Ti3Co5B2 (P4/mbm): calculated and measured properties

Lattice constant c. Experiment gives 3.038 Å (298 K). Calculations give 3.046 Å with r2SCAN meta-GGA and 3.046 Å with DFT (PBE).

Lattice constant a. Measurements give 8.489 Å (XRD). Calculations give 8.353 Å with r2SCAN meta-GGA and 8.441 Å with DFT (PBE).

Volume. Measurements give 10.95 Å³/atom (diffraction). Calculations give 10.85 Å³/atom with DFT (PBE) and 10.82 Å³/atom with r2SCAN meta-GGA.